Computed values

Calculations on Ag$_{Zn}$ in ordered Cd$_{0.75}$Zn$_{0.25}$S$_{0.75}$Se$_{0.25}$ (space group Pm) (1 out of 4) with SevenNet-l3i5 (machine-learned potential) yield a substitutional energy of 1.69 eV. Calculations on Hf$_{Zr}$ (site 3 of 3) in Zr$_{5}$CN$_{4}$ (space group R$\bar{3}$m) (doped with 5% hafnium) with DFT (LDA) yield a D(E) averaged from about 0.4 eV below to about 0.4 eV above E$_{F}$ of 0.287 states/eV per atom. With DFT-PBEsol, we obtain for a free-standing 2D crystal of ordered W$_{0.5}$Mo$_{0.5}$Se$_{2}$ a lattice parameter a of 3.268 Å, a b-axis lattice constant of 5.660 Å, a ⟨d$_{NN}$⟩ of 2.517 Å, an out-of-plane distance between the outermost atoms of 3.338 Å and a mean nearest-neighbour (NN) distance of molybdenum for a coordination number of 6 of 2.517 Å. Calculations on the (11$\bar{2}$0) Fe$_{5}$Ni surface (space group R$\bar{3}$m) (film 3.9 angstroms in thickness) with MEAM (force field) yield a surface energy per unit area of 1.44 J m⁻². Calculations on the (001) surface of MoCrSi2 (space group P21) (9.4 Å film) with DFT (LDA) yield an electron work function of 4.40 eV. Calculations on the (110) HfWTe$_{8}$ surface (space group P422) (film 18.7 angstroms in thickness) with DFT-PBE yield a ⟨d$_{NN}$⟩ of 2.838 Å, an extent of the slab's atomic coordinates along the surface normal of 18.08 Å and a min. internuclear distance of 2.729 Å. With DFT-r2SCAN, we obtain for Ge$_{Pt}^{0}$ (site 3 of 5) in Pt$_{7}$PdGeSi$_{7}$ (space group Pm) (32-atom supercell, referenced to the pure elements) a formation energy of 3.38 eV. With DFT-PBE, we obtain for TaVP$_{2}$ (space group Imm2) a heat of formation of -0.87 eV/atom. With DFT-PBE, we obtain for the (110) surface of B2 MgLi (space group Pm-3m) (19.4 Å film) (remark: doubtful: it includes the strain energy of another functional's geometry) a surface energy per unit area of 0.68 J m⁻². With DFT-r2SCAN, we obtain for a sheet of Hf2Zr2S5Se3 (space group Cm) (1 layer) an ionization potential of 6.19 eV. With r2SCAN+D3(BJ), we obtain for a free-standing 2D crystal of LaOBiS$_{2}$ (space group P4/nmm) (1-layer slab) a calculated smallest direct gap of 1.131 eV. In experiments on bulk LaOBiS2 (tetragonal layered, CeOBiS2 type, P4/nmm), the band gap is 1.0 eV (powder, diffuse reflectance). With PBE+D3(BJ), we obtain for V$_{Se}^{0}$ (site 1 of 4) in ordered W$_{0.75}$Mo$_{0.25}$SSe (space group Pm) (24-atom host supercell) an average outward breathing displacement of the defect's nearest neighbours of -0.049 Å and a maximum host-atom displacement of 0.083 Å. With DFT-r2SCAN, we obtain for BaPtSi$_{3}$ (space group I4mm) a D(E) averaged from about 0.4 eV below to about 0.4 eV above E$_{F}$ of 0.310 states/eV per atom. Calculations on the (100) HfNiGe$_{2}$ surface (space group Pmn2$_{1}$) (film 7.8 angstroms in thickness) with DFT-r2SCAN yield a D(E) averaged from about 0.2 eV below to about 0.2 eV above E$_{F}$ of 0.490 states/eV per atom. With DFT (LDA), we obtain for lutetium tantalate (LuTaO$_{4}$) (space group Pc) a lattice parameter a of 5.103 Å, a b-axis lattice constant of 5.033 Å, a c of 5.454 Å, a mass per unit volume of 10.00 g/cm3, a ⟨d$_{NN}$⟩ of 1.942 Å and a lattice angle β of the conventional cell of 95.42 degrees. In the lab, LuTaO4 (phase not stated) shows a density of 9.75 g/cm³. Calculations on the (11-20) surface of ZnSiN2 (space group P3m1) (10.7 Å film) with HSE06@PBE yield an ionization potential of 6.06 eV. With PET-OMAD-S (machine-learned potential), we obtain for Cd$_{Te}^{0}$ in ordered CdSe$_{0.5}$Te$_{0.5}$ (space group P$\bar{4}$m2) (32-atom supercell, referenced to the pure elements) a formation energy of 2.27 eV. With PBE+D3(BJ), we obtain for the (10$\bar{1}$0) ordered Ge$_{0.75}$Si$_{0.25}$ surface (space group P6$_{3}$mc) (10.2 Å thick hydrogen-passivated film) an ionization potential of 4.39 eV. Calculations on the (001) lacunar spinel GaTa$_{4}$Se$_{8}$ surface (film 10.3 angstroms in thickness) with DFT-r2SCAN (remark: doubtful: it includes the strain energy of another functional's geometry) yield a surface energy per unit area of 0.33 J m⁻². With DFT (LDA), we obtain for the (11$\bar{2}$0) KCaCO$_{3}$F surface (space group P$\bar{6}$m2) (film 10.3 angstroms in thickness) (remark: doubtful: it includes the strain energy of another functional's geometry) a surface energy per unit area of 0.62 J m⁻². Calculations on ordered AgGaSe$_{1.5}$S$_{0.5}$ (space group C2) with revTPSS (remark: doubtful: it includes the strain energy of another functional's geometry) yield a formation energy referenced to the I$\bar{4}$2d phases of AgGaS$_{2}$ and AgGaSe$_{2}$ of 0.726 meV/atom. With DFT-HSE06, we obtain for a neutral Se vacancy (site 2 of 3) in a sheet of ZrSSe (24-atom cell) (remark: doubtful: the k-mesh, or the interpolation on it, may be too coarse) an electron affinity χ of 4.73 eV. With DFT-PBE, we obtain for ordered Ga$_{0.2}$Al$_{0.8}$As (space group Imm2) an electron effective mass of 0.09 m₀. With r2SCAN+D3(BJ), we obtain for P$_{Se}$ (next to 3 Mo) in ordered Mo$_{0.75}$W$_{0.25}$SSe (space group R3m) (1 out of 8) a substitutional energy of 1.28 eV. Calculations on TiCu$_{2}$Al (space group P4mm) with EAM (force field) (remark: doubtful: it relaxed to a cell whose proportions differ from the given one's by over 8%) yield a minimum optical phonon frequency ω$_{min}$ at the Γ point (imaginary modes negative) of 151.4 cm-1. With DFT-PBE, we obtain for ordered Ta$_{0.75}$Nb$_{0.25}$C (space group Pm$\bar{3}$m) (remark: doubtful) a D(E) averaged from about 0.4 eV below to about 0.4 eV above E$_{F}$ of 0.325 states/eV per atom. Calculations on NiCuAl2 (space group P4/mmm) with PET-OMat-S (machine-learned potential) yield a C$_{44}$ of 100.3 GPa and a ν$_{VRH}$ of 0.321. Calculations on the (11$\bar{2}$0) CuPt-ordered GaP$_{0.5}$As$_{0.5}$ surface (film 3.9 angstroms in thickness) with DFT-PBE yield a calculated band gap E$_{g}$ of 1.72 eV. When bulk GaP0.5As0.5 (alloy, F-43m) is measured, the band gap is 2.05 eV. Calculations on the (110) surface of antifluorite Na2S (space group Fm-3m) (13.9 Å film) with revPBE+D3 (remark: doubtful: it includes the strain energy of another functional's geometry) yield a surface energy per unit area of 0.60 J m⁻². With PET-OMat-S (machine-learned potential), we obtain for V$_{S}^{0}$ (site 2 of 3) in a sheet of WSSe (27-atom supercell, referenced to the pure elements) a formation energy of 3.09 eV. Calculations on the (11-20) surface of R8 Ge (space group R-3) (12.5 Å film, hydrogen-capped) with DFT-PBEsol (remark: doubtful: it includes the strain energy of another functional's geometry) yield a γ (relative to bulk and molecular H$_{2}$) of 0.285 J m⁻². Calculations on the (010) surface of MgAl2 (space group Cmmm) (12.6 Å film) with DFT-r2SCAN yield a D(E) averaged from about 0.2 eV below to about 0.2 eV above E$_{F}$ of 0.466 states/eV per atom.